| Formula | Symmetry | Case | Theory | Remark | Result | lab value |
|---|---|---|---|---|---|---|
| ZrWS4 | P-6m2, hexagonal | -2% biaxial strain in the (0001) plane | r2SCAN | doubtful: the average over energy may be far from the value at the Fermi level itself, and can even change the other way | average DOS within approximately ±0.2 eV of the Fermi level 0.144 states/eV per atom | - |
| CuAuTe | Cmcm, orthorhombic | - | PBEsol+D3(BJ) | - | average DOS within approximately ±0.2 eV of the Fermi level 0.223 states/eV per atom | - |
| Mg5ZnO6 | Cmmm, orthorhombic | +1% biaxial strain in the (001) plane | PBEsol | - | longest Zn–X distance (X = first-shell neighbor) 2.163 Å; (001) out-of-plane strain -0.685 % | - |
| GeSn2N4 | P21/m, monoclinic | - | PBEsol | - | wavenumber of the lowest-lying optical phonon at the Brillouin zone centre (negative if imaginary) 36.52 cm^-1 | - |
| CdSnS2 | P4mm, tetragonal | at 0.5 GPa | revTPSS | doubtful | average DOS within approximately ±0.2 eV of the Fermi level 0.138 states/eV per atom | - |
| NaCl-type LaAs | - | - | PET-OMat-S (machine-learned potential) | - | volume per atom 29.7 A^3/atom | volume = 29.09 Å³/atom (diffraction) |
| GaAl2P3 | I-4m2, tetragonal | - | PBEsol | - | bulk modulus B 86 GPa | - |
| InAl2P2As | I-4m2 | - | GFN1-xTB (tight binding) | - | single-crystal elastic constant C44 37.84 GPa | - |